revPBE run on GeSiO4 (space group P-42_1m), (100)-oriented surface, 8.7-Å-thick slab finished: ionization energy = 8.22 eV
r2SCAN+rVV10 run on V2MoO8 (space group Cm) finished: V/N = 12.9 Å^3/atom [measured: V2MoO8 (Cmm2): volume 13.18 Å³/atom (diffraction)]
PBE run on tr3-calcium disilicide, ε_biaxial = -1.2%, strain plane (0001) (remark: doubtful) finished: near-Fermi-level density of states (DOS, window half-width ≈ 0.4 eV) = 0.212 states/eV per atom
PET-OMat-S (machine-learned potential) run on MnFeNi2 (space group I-4m2) (remark: not the ground state) finished: E_form = -0.01 eV atom⁻¹
PBE run on SnGeSeTe (space group R3m), (11-20)-oriented surface, 14.9-Å-thick slab finished: specific surface energy = 0.26 J/m^2
PBEsol run on TiVO4 (space group Cmmm), (100)-oriented surface, 9.7-Å-thick slab finished: magnetization M = 0.17 μB/atom
RPBE run on Ba3Ti2NbO9 (space group P-3m1) (remark: doubtful: it includes the strain energy of another functional's geometry) finished: formation energy referenced to the Pm-3m phases of BaTiO3 and BaNbO3 = -19.45 meV/atom
revPBE run on Na2LiN3O6 (space group Imm2) finished: calculated bandgap energy = 2.19 eV
PBE run on TlI (space group Fm-3m), (110) surface, 15.1 Å film finished: mean NN distance = 3.408 Å, slab thickness between the outermost nuclei = 12.42 Å, closest atom–atom distance = 3.371 Å
PBEsol run on VReSi4 (space group C2/m), (100)-oriented surface, 7.7-Å-thick slab finished: mean NN distance = 2.503 Å, slab thickness between the outermost nuclei = 6.319 Å, closest atom–atom distance = 2.484 Å
SevenNet-0 (machine-learned potential) run on SrYTiB2O7 (space group R3) finished: E_form = -2.86 eV atom⁻¹
LDA run on WMo3N4 (space group P-3m1) finished: E_form = -0.78 eV atom⁻¹
PBEsol run on cubic perovskite cesium strontium chloride finished: calculated bandgap energy = 4.99 eV
SevenNet-0 (machine-learned potential) run on L12-ordered NiPt3 (remark: not the ground state) finished: V/N = 14.6 Å^3/atom
MACE-MPA-0 (machine-learned potential) run on PdNiSi2 (space group P21/m) finished: V/N = 13.4 Å^3/atom
WC run on orthorhombic barium hydride, (100)-oriented surface, 16.6-Å-thick slab finished: E_vac − E_CBM = 2.11 eV
PBE0@PBE run on ZrPI, neutral zirconium-on-iodine antisite defect (ZrI) in a sheet, 36 atoms per supercell finished: calculated occupied-unoccupied gap = 1.269 eV, net spin magnetisation per cell = 1 μ_B, largest atomic spin magnetic moment = 0.240 μ_B
HSE06@PBE run on LiGaS2 (space group I-42d), (110) surface, 10.0 Å film finished: calculated minimum direct energy gap = 3.817 eV [measured: bulk LiGaS2 (orthorhombic Pna21): band gap 4.15 eV (single crystal, optical absorption)]
PBEsol run on AuGaAl (space group R-3m), neutral aluminum vacancy defect (VAl), 24 atoms per supercell finished: near-Fermi-level density of states (DOS, window half-width ≈ 0.4 eV) = 0.343 states/eV per atom
rigid-ion Morse (force field) run on SnGeO4 (space group P2_1/c) finished: V/N = 10.0 Å^3/atom
r2SCAN+rVV10 run on orthorhombic tungsten ditelluride, two-dimensional (2D) nanosheet, 2-layer (remark: doubtful: the result may have an error that comes from the set-up or the analysis) finished: electron work function = 4.57 eV [measured: WTe2 (Pmn21): work function 4.9 eV ((001) face, laser ARPES)]
HSE06 run on SnGeSb4Se8, sheet finished: calculated bandgap energy = 0.69 eV
MS2 run on CdI2-type platinum diselenide, two-dimensional (2D) nanosheet, 1L (remark: doubtful: it includes the strain energy of another functional's geometry) finished: E_form = -0.36 eV atom⁻¹
PBEsol run on BaAlSiH (space group P3m1) finished: V/N = 20.4 Å^3/atom